Calculated properties

SevenNet-l3i5 (machine-learned potential) gives LiCuZr₄S₈ (F-43m) (remark: without LO-TO splitting) a highest-frequency Γ mode without LO–TO splitting of 399 cm⁻¹. r2SCAN+D3(BJ) predicts that GaSbSe₂Te (R3m) (remark: doubtful: so small a gap may close between the k-points) has a calculated band gap Eg of 0.0 eV. r2SCAN predicts that Na₃LiCr₂O₆ (C2/m) has a net spin moment of 0.3 μB/atom. PET-OMAD-S (machine-learned potential) gives zinc blende Si₀.₅Ge₀.₅ (F-43m) (-2.25% biaxial strain in the (001) plane) a volume per atom of 21 A^3/atom. PBEsol gives ordered AlAs₀.₅Sb₀.₅ (R3m) (+3.6% shear strain between [0001] and [1-100]) a lowest optical phonon frequency at Γ (imaginary shown as negative) of 55.38 cm⁻¹. LDA gives CoNiPAs (Pmm2) a DOS near EF (about ±0.2 eV) of 0.612 states/eV per atom. PBE gives Sr₂OCl₂ (Cmmm) (remark: doubtful) a harmonic mean of the directional hole effective masses of 2.185 m₀. GFN1-xTB (tight binding) predicts that ordered Si₀.₂₅Ge₀.₇₅ (P-6m2) has a volume per atom of 24 A^3/atom. PET-MAD-S 1.6 (machine-learned potential) gives Li₂AgSn (Fm-3m) a volume per atom of 17 A^3/atom. Experimentally, it has a volume of 17.68 Å³/atom (diffraction). PBE predicts that copper(II) sulphide (P4₂/mmc) has a density of 4.342 g/cm³, a mean nearest-neighbour (NN) spacing of 2.302 Å, a unit-cell edge length a of 3.488 Å, a c-axis lattice parameter of 6.011 Å and a mean S-site bond distance (CN = 4) of 2.302 Å. When CuS (covellite, P63/mmc) is measured, the density is 4.7 g/cm³ (specific gravity of mineral). PBEsol gives K₅AgS₃ (P-62m) (+1.5% biaxial strain in the (0001) plane) (remark: doubtful) an orientationally averaged electronic relative permittivity εr,∞ of 4.010 and a static refractive index n(0) averaged over directions of 2.002. PW91 gives WSbBi (Pmn2₁) a volume per atom of 26 A^3/atom. PET-OMAD-S (machine-learned potential) gives Ta₄HfC₅ (C2/m) a lowest optical phonon frequency at Γ (imaginary shown as negative) of 92.97 cm⁻¹. PBEsol gives Ga₃Ge₂ (P4/mbm) a formation energy per atom of 0.1 eV atom⁻¹. r2SCAN predicts that Ga2Pb (Fd-3m) has a calculated band gap Eg of 0.0 eV. TPSS predicts that hafnium(IV) silicate (F-43m) has a calculated band gap Eg of 5.1 eV. Experimentally, HfSiO4 (amorphous) has a band gap of 6.0 eV. PBE predicts that Bi₃V₃N₈ (Pm) (-2.4% uniaxial strain along [100]) has a unit-cell edge length a of 7.838 Å, a unit cell dimension b of 3.337 Å, a c-axis lattice parameter of 9.266 Å, a density of 6.161 g/cm³, a mean nearest-neighbour (NN) spacing of 1.921 Å and a shortest bond length from Bi to its first coordination sphere of 2.210 Å. optB88-vdW predicts that WMoSe₂Te₂ (P3m1) has a calculated band gap Eg of 0.7 eV. AM05 gives cubic perovskite lanthanum aluminium oxide a volume per atom of 11 A^3/atom. Experiment gives it a volume of 11.08 Å³/atom (diffraction). PBEsol gives Sn₂HfRuO₆ (P4/mmm) (at 8 GPa) a volumetric change of -3.819 %. RPBE predicts that LuVS₄ (I4₁/amd) (-3% uniaxial strain along [110], other dimensions held) has a harmonic mean of the directional hole effective masses of 1.192 m₀. LDA predicts that MnSe (I-4m2) (+2% biaxial strain in the (110) plane) has a volume per atom of 22 A^3/atom. Measurements on unstrained MnSe (P63mc) find a volume of 24.70 Å³/atom (diffraction). r2SCAN predicts that Ti₄Nb₂CN₅ (P-3m1) has a formation energy per atom of -1.5 eV atom⁻¹. LDA gives TiSi₅N₈ (R-3m) (remark: doubtful: it includes the strain energy of another functional's geometry) a formation energy per atom of -1.4 eV atom⁻¹.